Calculated properties

r2SCAN+rVV10 with HSE06 band edges predicts that Cr on the Hg site in Hg3Se2Cl2 in I213, No. 199 (in the growth that favours it most) (remark: further charges may be stable) has a defect formation energy at the valence band maximum (q = +2) of -1.25 eV and a defect formation energy at the valence band maximum (q = +1) of -1.44 eV.
r2SCAN meta-GGA predicts that a neutral Ag vacancy in Ag3SnP7 in P21/m, No. 11 (site 2e at 0.07 0.25 0.33, Ag-rich) has a formation energy of the unrelaxed defect of 1.15 eV.
r2SCAN meta-GGA predicts that the wurtz-stannite Ag2CdGeS4(010) surface (outermost layer Ag2S2, subsurface GeS, from the bulk band edges) has an electron affinity of 4.6 eV.
As measured, MnAlGe (P4/nmm) has an ordered moment of 1.4 μB (powder, for Mn, neutron diffraction). r2SCAN meta-GGA predicts that C38-type manganese aluminum germanide has a Mn magnetic moment of 2.56 μB, an Al magnetic moment of -0.06 μB and a Ge magnetic moment of -0.09 μB.
HSE06 hybrid DFT predicts that an interstitial H atom in Ba2ZnF6 in I4/mmm, No. 139 has an E(+/-) - E_VBM of 4.55 eV and an E_CBM - E(+/-) of 2.78 eV.
r2SCAN meta-GGA gives the Ba8IrPtAu2(001) surface in P2/m, No. 10 (outermost layer a half-occupied layer of Au, subsurface 2 Ba) a surface energy of 0.5 J m⁻².
r2SCAN meta-GGA gives the SrIrPtSn2(001) surface in P4/nmm, No. 129 (outermost layer a half-occupied layer of Sr, subsurface Sn and, on the other side, outermost layer a half-occupied layer of Sr, subsurface Ir) a mean specific surface energy of 1.11 J m⁻² and a mean direction-averaged surface stress (tensile positive) of 0.9 N/m.
r2SCAN with HSE06 band edges gives an interstitial H atom in silver indium tungstate (AgInW2O8) in P2/c, No. 13 an unpaired-spin count for q = +1 of 0.00, an unpaired-spin count for q = 0 of 1 and an unpaired-spin count for q = -1 of 0.00.
r2SCAN+rVV10 with HSE06 band edges predicts that Te vacancy in Au3NbTe4 in P-43m has a 300 K emission peak width (FWHM) for capture of a VBM hole by the -1 charge state of 0.17 eV.
r2SCAN with HSE06 band edges predicts that an As self-interstitial in hafnium pyroarsenate (HfAs2O7) in P21/c, No. 14 (in the growth that favours it most) (remark: further charges may be stable) has a ΔH_f (E_F = E_VBM + E_g/2) of 2.84 eV.
r2SCAN+U predicts that a statistically disordered mixed crystal of Mg(VxAl1−x)2O4 (x = 0.25) in I41/amd, No. 141 has an average magnitude of the local V spin moment (atomic spheres) of 1.53 μB.
r2SCAN meta-GGA predicts that the HfZr2C3(010) surface in C2/m, No. 12 (outermost layer HfZrC2, subsurface Zr2C2) has a vacuum work function of 3.5 eV.